Calculated properties

TaMo3S8 in Pmm2, -0.8% uniaxial strain along [001] / r²SCAN+D3(BJ) / unit cell dimension a 3.220 Å / unit-cell edge length b 12.21 Å / unit-cell edge length c 5.525 Å / density 5.543 g/cc / average nearest-neighbour interatomic distance 2.407 Å / shortest Ta nearest-neighbour distance 2.430 Å
Cd3 Hg1 Se2 Te2 in Pmm2, orthorhombic, ε_biax = -3% in the (001) plane / LDA / unit cell dimension a 4.291 Å / unit-cell edge length b 4.295 Å / unit-cell edge length c 12.92 Å / density 6.632 g/cc / average nearest-neighbour interatomic distance 2.668 Å / shortest Te nearest-neighbour distance 2.750 Å
CuGaI4 in I-4 / PBEsol / unit cell dimension a 6.125 Å / unit-cell edge length c 11.34 Å / density 5.003 g/cc / average nearest-neighbour interatomic distance 2.573 Å / shortest Cu nearest-neighbour distance 2.571 Å / maximum distance from Cu to its first-shell neighbors 2.571 Å; vs experiment: a = 6.123, c = 11.497 Å (diffraction)
Ir1 Mo4 Nb2 Pt1 in Pm, monoclinic, ε_[010] = -1.6%, uniaxial / LDA / unit cell dimension a 5.000 Å / unit-cell edge length b 4.886 Å / unit-cell edge length c 5.012 Å / density 12.98 g/cc / average nearest-neighbour interatomic distance 2.526 Å / shortest Pt nearest-neighbour distance 2.728 Å
Al1 Ga2 In1 O6 in Cm, monoclinic / PBE / unit cell dimension a 12.71 Å / unit-cell edge length b 3.147 Å / unit-cell edge length c 5.939 Å / density 5.399 g/cc / average nearest-neighbour interatomic distance 1.875 Å / angle between the a and c axes of the conventional cell 102.4 °
NiZnSn2 in P-3m1 / PBEsol / unit cell dimension a 4.164 Å / unit-cell edge length c 4.974 Å / density 8.037 g/cc / average nearest-neighbour interatomic distance 2.553 Å
WSSe in Pm / PBE+D3(BJ) / unit cell dimension a 5.565 Å / unit-cell edge length b 3.215 Å / unit-cell edge length c 12.52 Å / density 8.747 g/cc / average nearest-neighbour interatomic distance 2.449 Å / angle between the a and c axes of the conventional cell 90.44 °
Cl1 Cr1 P1, atomically thin sheet / PBEsol / unit cell dimension a 3.445 Å / average nearest-neighbour interatomic distance 2.333 Å / z_max − z_min of the atomic positions 2.575 Å / shortest P nearest-neighbour distance 2.242 Å / maximum distance from P to its first-shell neighbors 2.242 Å
Al1 Ga1 In6 N8 in Pm, monoclinic, 12 GPa / PBE / unit cell dimension a 5.861 Å / unit-cell edge length b 3.384 Å / unit-cell edge length c 11.09 Å / density 6.777 g/cc / average nearest-neighbour interatomic distance 2.029 Å / shortest Ga nearest-neighbour distance 1.902 Å
AuCu3-type YIn3 / PBEsol / unit cell dimension a 4.566 Å / density 7.558 g/cc / average nearest-neighbour interatomic distance 3.229 Å; vs experiment: a = 4.593 Å
Al1 Au2 Cu1 in P-6m2, hexagonal, 4 GPa / r2SCAN / unit cell dimension a 2.886 Å / unit-cell edge length c 16.88 Å / density 13.21 g/cc / average nearest-neighbour interatomic distance 2.594 Å / average distance from the Au site to its 12 nearest neighbors 2.846 Å
Mo1 O6 Re1 in P4/nmm, tetragonal, ε_biax = -3% in the (001) plane / r2SCAN / unit cell dimension a 5.131 Å / unit-cell edge length c 8.125 Å / density 5.871 g/cc / average nearest-neighbour interatomic distance 1.774 Å / shortest Re nearest-neighbour distance 1.711 Å / maximum distance from Re to its first-shell neighbors 2.287 Å
C1 N1 Ti2 in P-3m1, trigonal, ε_[0001] = +0.75%, uniaxial / PBE / unit cell dimension a 2.986 Å / unit-cell edge length c 5.179 Å / density 5.056 g/cc / average nearest-neighbour interatomic distance 2.150 Å / shortest N nearest-neighbour distance 2.167 Å / maximum distance from N to its first-shell neighbors 2.167 Å
Ag1 Co1 Zn2 in P4/mmm, tetragonal, ε_biax = -1% in the (001) plane / PBE / unit cell dimension a 2.836 Å / unit-cell edge length c 6.942 Å / density 8.852 g/cc / average nearest-neighbour interatomic distance 2.577 Å / shortest Zn nearest-neighbour distance 2.495 Å / maximum distance from Zn to its first-shell neighbors 2.969 Å
F4 Na2 Ni1 in Pbam, orthorhombic / PBE+U / unit cell dimension a 5.614 Å / unit-cell edge length b 9.744 Å / unit-cell edge length c 3.164 Å
Bi2 Sc2 Se3 in R-3m, rhombohedral / PBE+D3(BJ) / unit cell dimension a 3.690 Å / unit-cell edge length c 46.38 Å / density 6.785 g/cc / average nearest-neighbour interatomic distance 2.766 Å
Cl6 Rb2 W1 in Fm-3m, cubic / PBE / unit cell dimension a 10.20 Å / density 3.552 g/cc / average nearest-neighbour interatomic distance 2.659 Å / shortest Cl nearest-neighbour distance 2.387 Å / maximum distance from Cl to its first-shell neighbors 2.387 Å; vs experiment: a = 9.957 Å (293 K, diffraction)
Ga12 Gd2 Pd1 in P4/nbm, tetragonal / PBE+U / unit cell dimension a 6.167 Å / unit-cell edge length c 15.37 Å
Ge2COS in Cc / PBE / unit cell dimension a 9.763 Å / unit-cell edge length b 6.495 Å / unit-cell edge length c 5.743 Å / density 3.748 g/cc / average nearest-neighbour interatomic distance 1.920 Å / angle between the a and c axes of the conventional cell 92.20 °
Bi2 K4 Ni1 in C2221, orthorhombic / PBE / unit cell dimension a 6.238 Å / unit-cell edge length b 10.45 Å / unit-cell edge length c 17.02 Å
Ge1 Sn1 Te4 in Cmc21, orthorhombic, ε_biax = +1.5% in the (010) plane / rev-vdW-DF2 / unit cell dimension a 4.324 Å / unit-cell edge length b 14.35 Å / unit-cell edge length c 12.12 Å / density 6.196 g/cc / average nearest-neighbour interatomic distance 2.822 Å / shortest Sn nearest-neighbour distance 2.929 Å
O4 Si1 Sn1 in C2, monoclinic, 3 GPa / LDA / unit cell dimension a 4.843 Å / unit-cell edge length b 9.017 Å / unit-cell edge length c 8.183 Å / density 3.923 g/cc / average nearest-neighbour interatomic distance 1.687 Å
Nb5Ni4Si4 in I4/m / PBE / unit cell dimension a 10.15 Å / unit-cell edge length c 3.566 Å
Co6 Ge3 Si3 Zr1 in P-6m2, hexagonal, ε_biax = +2% in the (0001) plane / PBEsol / unit cell dimension a 5.017 Å / unit-cell edge length c 7.528 Å / density 7.559 g/cc / average nearest-neighbour interatomic distance 2.373 Å / shortest Co nearest-neighbour distance 2.339 Å / maximum distance from Co to its first-shell neighbors 2.594 Å
LaYAl2O6 in R32 / r2SCAN / unit cell dimension a 5.320 Å / unit-cell edge length c 12.91 Å / density 5.949 g/cc / average nearest-neighbour interatomic distance 1.989 Å / shortest Y nearest-neighbour distance 2.294 Å / maximum distance from Y to its first-shell neighbors 2.294 Å
Ge3 N8 Sn3 in R3, rhombohedral / PBEsol / unit cell dimension a 10.06 Å / unit-cell edge length c 6.248 Å / density 6.245 g/cc / average nearest-neighbour interatomic distance 1.894 Å / shortest Sn nearest-neighbour distance 1.986 Å / maximum distance from Sn to its first-shell neighbors 2.047 Å
Pt1 S2 Se2 Ti1 in P-3m1, trigonal / rev-vdW-DF2 / unit cell dimension a 3.584 Å / unit-cell edge length c 10.96 Å / density 6.336 g/cc / average nearest-neighbour interatomic distance 2.486 Å / shortest S nearest-neighbour distance 2.472 Å / maximum distance from S to its first-shell neighbors 2.472 Å
RuCoNiSi6 in I4mm, at 6 GPa / PBEsol / unit cell dimension a 3.737 Å / unit-cell edge length c 16.69 Å / density 5.519 g/cc / average nearest-neighbour interatomic distance 2.297 Å
Mo4 Se1 Te7 in Pm, monoclinic / rev-vdW-DF2 / unit cell dimension a 6.067 Å / unit-cell edge length b 3.505 Å / unit-cell edge length c 13.98 Å / density 7.574 g/cc / average nearest-neighbour interatomic distance 2.684 Å / angle between the a and c axes of the conventional cell 90.04 °
Ge3 N8 Si3 in C2, monoclinic / LDA / unit cell dimension a 9.316 Å / unit-cell edge length b 6.602 Å / unit-cell edge length c 6.542 Å / density 4.791 g/cc / average nearest-neighbour interatomic distance 1.754 Å / angle between the a and c axes of the conventional cell 134.5 °
C4 Hf2 W1 Zr1 in C2/m, monoclinic, ε_biax = -0.5% in the (100) plane / r2SCAN / unit cell dimension a 10.76 Å / unit-cell edge length b 3.213 Å / unit-cell edge length c 5.562 Å / density 11.92 g/cc / average nearest-neighbour interatomic distance 2.246 Å / shortest Zr nearest-neighbour distance 2.298 Å
C5 Si4 Sn1 in R3m, rhombohedral / LDA / unit cell dimension a 3.162 Å / unit-cell edge length c 38.95 Å / density 4.299 g/cc / average nearest-neighbour interatomic distance 1.890 Å / shortest Sn nearest-neighbour distance 2.042 Å / maximum distance from Sn to its first-shell neighbors 2.176 Å